Simulation summary

According to DFT-r2SCAN, Hf2MnFe3 (#194) has a cell volume per atom of 14.7 Å³ per atom. At the a fit to the RPA's screening (on r²SCAN's bands) level, CaIn2P2 (P63/mmc) shows a screening parameter μ of 1.22 Å⁻¹. According to DFT-r2SCAN, molybdenum mononitride (MoN) (#187) (no spin) has a density ρ of 9.12 g/cm3, an E_coh of 5.69 eV atom⁻¹ and a total DOS at the Fermi energy of 0.368 per eV per atom. Experimentally, MoN (hexagonal) has a density of 9.18 g/cm³ (theoretical density). According to r²SCAN+U, Sr2FeHfO6 (I-4c2) has a maximum magnetic moment on an individual atom of 3.35 Bohr magnetons. According to r²SCAN+U, BaFe4O7 (#176) has a density ρ of 4.91 g/cm3 and a signed distance to the hull of all other phases (positive above) of -15 meV per atom. According to DFT-HSE06, Rb2LiRhBr6 (#164) has a theoretical minimum direct band gap of 2.89 eV. At the DFT-r2SCAN level, NaLi2VO4 (Pmn21) shows a net spin moment of 0.00 μB per atom. At the DFT-r2SCAN level, SrAg2SiS4 (I-42m) shows an ion-clamped dielectric constant (r²SCAN) of 5.81. According to DFT-r2SCAN, MnSc2CrO7 (#12) has a maximum magnetic moment on an individual atom of 2.56 Bohr magnetons, a magnetic polarization J of 0.53 T and a ferromagnetic stabilization energy relative to the lowest competing magnetic order of 6 meV per magnetic atom. According to DFT-PBE, Hf2ZnBi2 (#71) has a net spin moment of 0.00 μB per atom. According to DFT-HSE06, AlPO4 (P-1) has a theoretical energy gap of 7.51 eV. As measured, AlPO4 (phase not stated) has an optical gap of 8.1 eV. At the r²SCAN+rVV10 level, Rb2Be4SiAs2 (#10) shows a shear modulus of 11 GPa and a Young's modulus E of 29 GPa. According to DFT-r2SCAN, Cu3ZnO4(AsO4) (#160) has a net spin moment of 0.00 μB per atom. According to DFT (LDA), Mg2NbN3 (#12) (compare: structure) has a LDA equilibrium volume of 10.05 Å³ per atom and an E_form calculated within the LDA of -1.328 eV atom⁻¹. According to DFT-HSE06, KZnSb (#194) has a ΔH_f of -0.49 eV atom⁻¹. According to r²SCAN+rVV10, AlSe (R3m) has a ΔH_f of -0.82 eV atom⁻¹. At the DFT-r2SCAN level, NaGaC (P4/nmm) shows a ΔH_f of 0.51 eV atom⁻¹. At the the spins' linear response (PBE+U, then classical Monte Carlo) level, Eu2NBr (P63/mmc) (transition: Curie) shows a T_C (linear response) of 85 K. According to DFT-r2SCAN, Hf2Ru3Si (#194) has a density ρ of 12.14 g/cm3, a signed distance to the hull of all other phases (positive above) of 195 meV per atom, an E_coh of 6.70 eV atom⁻¹ and a total DOS at the Fermi energy of 0.62 per eV per atom. At the DFT-r2SCAN level, Ga2IrO6 (#136) shows a maximum magnetic moment on an individual atom of 0.35 Bohr magnetons, a magnetic polarization J of 0.00 T, an abs(P(E_F)) of 0.0 % and a ferromagnetic stabilization energy relative to the lowest competing magnetic order of -16 meV per magnetic atom. According to r²SCAN+U, Mn2GeRuO6 (#146) has a net spin moment of 0.80 μB per atom. At the DFT-r2SCAN level, Ba4Bi2I (#122) shows a net spin moment of 0.14 μB per atom. According to r²SCANh, NaLu5Ti2O12 (#2) has a net spin moment of 0.00 μB per atom. According to r²SCAN+U, wolframite-type MnMoO4 (P2/c) has a maximum magnetic moment on an individual atom of 4.11 Bohr magnetons, a magnetic polarization J of 0.00 T and a ferromagnetic stabilization energy relative to the lowest competing magnetic order of -4 meV per magnetic atom. At the r²SCAN+rVV10 level, Co2PdNb4Se12 (C2/m) shows a relative contribution of selenium p orbitals to the density of states at the Fermi energy of 39 %. At the r²SCAN+U level, post-spinel NaMn2O4 shows a ΔH_f of -2.01 eV atom⁻¹. According to DFT-r2SCAN, Sr3PtCd5 (C2) has a ΔH_f of -0.46 eV atom⁻¹. At the HSE06+D3 level, NaLaI4 (P2/m) shows a cell volume per atom of 39.4 Å³ per atom. At the DFT-r2SCAN level, titanium difluoride (TiF2) (#225) shows a net spin moment of 0.00 μB per atom. According to DFT-r2SCAN, NpPt2Ge2 (#69) has a ΔH_f of -0.78 eV atom⁻¹. At the DFT-r2SCAN level, NaFeS2 (#1) shows a cell volume per atom of 22.9 Å³ per atom. When NaFeS2 (I222) is measured, the volume is 22.84 Å³/atom (diffraction). At the DFT-PBE level, Cr4MnCoC2 (#31) shows a density ρ of 7.54 g/cm3, an E_coh of 5.19 eV atom⁻¹ and a total DOS at the Fermi energy of 1.16 per eV per atom.